Experiment gives ZnS (F-43m) a highest zone-centre phonon of 277.5 cm⁻¹ (16 K, Raman scattering). With r2SCAN, we obtain for 9R-ZnS (remark: without LO-TO splitting) a highest-frequency Γ mode without LO–TO splitting of 339 cm⁻¹.